First-principles data

At the DFT-PBE level, KLaZrNbO6 in F-43m (at 2.5 GPa) shows a DOS within ~0.2 eV of EF of 0.261 states/eV per atom.

According to WC, trigonal Ga2AlSbN2As2 in No. 156 has a DOS within ~0.2 eV of EF of 0.197 states/eV per atom.

According to WC, 3R-CaSi2 has a DOS within ~0.2 eV of EF of 0.247 states/eV per atom and an avg. Fermi velocity vF of 4.094 10⁵ m/s.

At the PBE+D3(BJ) level, rhombohedral GeBi2I2 in No. 166 ((0001) biaxial strain, ε∥ = +2.4%, ε⊥ = 0) (remark: doubtful) shows a DOS within ~0.2 eV of EF of 0.042 states/eV per atom.

At the DFT-PBEsol level, trigonal HfTa2CN2 in No. 164 shows a DOS within ~0.2 eV of EF of 0.346 states/eV per atom.

At the DFT-PBE level, high-temperature hexagonal CsCuCl3 (at 0.5 GPa) shows a DOS within ~0.2 eV of EF of 0.789 states/eV per atom, a spin polarization near the Fermi level of -97.82 % and a largest on-site spin moment of 0.530 μ_B. In the lab, CsCuCl3 (phase not stated) at ambient pressure shows an ordered moment of 0.58 μB (for Cu, 4.2 K, neutron diffraction).

According to BLYP, orthorhombic Y3Sc3FeSb2 in No. 38 (-1% [010] uniaxial strain) has a DOS within ~0.2 eV of EF of 1.087 states/eV per atom.

At the DFT-r2SCAN level, TiSi in Cmmm shows a DOS within ~0.2 eV of EF of 0.512 states/eV per atom.

At the DFT-PBE level, orthorhombic Ni2InSb in No. 51 (+2% axial strain along [001] at fixed cross-section) shows a DOS within ~0.2 eV of EF of 0.477 states/eV per atom, a total energy per atom referenced to zero strain of 3.297 meV atom⁻¹ and a uniaxial stress (+ tensile, − compressive) of 2.925 GPa.

At the DFT-PBE level, cubic Ru2FeSn in No. 225 shows a DOS within ~0.2 eV of EF of 0.556 states/eV per atom, an avg. Fermi velocity vF of 3.733 10⁵ m/s, a spin polarization near the Fermi level of 61.65 %, a largest on-site spin moment of 3.120 μ_B, a GH of 84.88 GPa and a Young's modulus (Voigt–Reuss–Hill average) of 222.3 GPa. In the lab, it shows an ordered moment of 3.16 μB (for Fe, at 15 K, by neutron diffraction, on a powder).

According to DFT-r2SCAN, orthorhombic BC2As in No. 25 has a DOS within ~0.2 eV of EF of 0.010 states/eV per atom.

According to DFT-PBE, orthorhombic MnFeCoNi5 in No. 25 has a DOS within ~0.2 eV of EF of 0.744 states/eV per atom, a spin polarization near the Fermi level of -20.95 % and a largest on-site spin moment of 3.017 μ_B.